Calculated properties

PET-OMat-S+D3(BJ) (machine-learned potential) predicts that Sn$_{\mathrm{Sb}}$ in SrHfSb$_{2}$Te$_{2}$ (P4mm, no. 99) (1 in every 8 substituted) has a substitution energy of 0.21 eV. DFT-PBEsol predicts that V$_{\mathrm{Zr}}^{0}$ in ordered Hf$_{0.5}$Zr$_{0.5}$SeTe (P2/m, no. 10) (periodic cell with 24 atoms) has an average outward breathing displacement of the defect's nearest neighbours of 0.041 Å and a displacement d$_{max}$ of the most displaced host atom of 0.378 Å. DFT (LDA) gives the (001) PtCu$_{2}$ surface (I4/mmm, no. 139) (t$_{film}$ = 9.8 Å) a workfunction of 4.79 eV. DFT (LDA) gives the (11$\bar{2}$0) ordered Sn$_{0.25}$Si$_{0.75}$ surface (P3m1, no. 156) (H-terminated 6.1 Å slab) an ionisation energy of 5.19 eV. DFT-PBEsol gives rock salt magnesium monosulfide (Fm$\bar{3}$m, no. 225) a volume of 17.4 A^3/atom. In the lab, MgS (Fm-3m) shows a volume of 17.61 Å³/atom (diffraction). DFT-PBEsol predicts that the (100) ordered Si$_{0.5}$Ge$_{0.5}$ surface (I$\bar{4}$m2, no. 119) (H-terminated 3.9 Å slab) has an EA of 3.01 eV. DFT (LDA) predicts that a two-dimensional crystal of NaTiWO$_{4}$ (P3m1, no. 156) (2L) (remark: doubtful) has a workfunction of 6.93 eV. DFT-PBE predicts that Hf$_{2}$TiN$_{3}$ (P$\bar{3}$m1, no. 164) has a unit-cell parameter a of 3.159 Å, a lattice parameter c of 7.655 Å, a D$_{calc}$ of 11.21 g/cc, an average nearest-neighbor distance of 2.214 Å and a shortest interatomic distance of 2.192 Å. rev-vdW-DF2 gives a 2D sheet of GeBiSbTe4 (P21/m) (2 ML) an ionisation energy of 4.86 eV. DFT-r2SCAN predicts that WTa2CN2(010) surface (Amm2) (slab thickness = 13.2 Å) has a workfunction of 4.28 eV. DFT-PBEsol predicts that the (010) ordered Mg$_{0.5}$Zn$_{0.5}$O surface (Cm, no. 8) (t$_{film}$ = 8.2 Å) has an ionisation energy of 5.72 eV. DFT-r2SCAN predicts that the (100) surface of TaGa2Al (I-4m2) (7.6 Å film) (remark: doubtful: it includes the strain energy of another functional's geometry) has a specific surface energy of 1.89 J/m^2. MACE-MPA-0 (machine-learned potential) predicts that Mg3H2Cl4 (I4/mmm) (remark: without LO-TO splitting) has a highest-frequency Γ mode without LO–TO splitting of 1636 cm-1. PET-OMat-S (machine-learned potential) gives the (100) Li$_{4}$NiPdAs$_{4}$ surface (C2/m, no. 12) (t$_{film}$ = 6.3 Å) a specific surface energy of 0.25 J/m^2. PET-OMat-S (machine-learned potential) gives MoSi$_{3}$C$_{4}$ (P$\bar{4}$3m, no. 215) (remark: not the ground state) a volume of 11.2 A^3/atom. DFT-PBE predicts that the (001) monoclinic GaAlO$_{3}$ surface (t$_{film}$ = 16.7 Å) has an EA of 4.85 eV. DFT (LDA) gives Sr2LaRuO6 (R-3) (remark: doubtful: it includes the strain energy of another functional's geometry) an E$_{f}$ of -2.70 eV atom⁻¹. DFT-r2SCAN predicts that TiAg (P4/nmm, no. 129) has a volume of 17.1 A^3/atom. Experiment gives TiAg (P4/mmm) a volume of 17.17 Å³/atom (diffraction). rev-vdW-DF2 predicts that VCrCl6 (R3) has an E$_{f}$ of -1.33 eV atom⁻¹. HSEsol gives a two-dimensional crystal of Sn$_{2}$PtS$_{3}$Se$_{3}$ (Cm, no. 8) (1-layer) (remark: doubtful) an EA of 4.68 eV. DFT-PBE predicts that ordered Ge$_{0.25}$Si$_{0.75}$O$_{2}$ (P2/m, no. 10) has a calculated widest band gap in the vicinity of the Fermi level of 3.515 eV and a calculated gap between the highest occupied and lowest unoccupied levels of 3.515 eV. DFT-r2SCAN gives ordered Hf$_{0.8}$Zr$_{0.2}$N (R$\bar{3}$m, no. 166) a DOS within ~0.4 eV of E$_{F}$ of 0.292 states/eV per atom. PET-OMAD-S (machine-learned potential) gives ordered Sc$_{0.5}$Al$_{0.5}$N (R3m, no. 160) a volume of 12.3 A^3/atom. DFT-PBEsol gives Cd$_{\mathrm{Ni}}$ in ilmenite-type MnNiO$_{3}$ (1 in every 8 substituted) a unit-cell parameter a of 4.887 Å, a lattice parameter c of 13.48 Å, an average nearest-neighbor distance at the 6-coordinate dopant site of 2.199 Å and a change in average atomic volume of 3.057 %.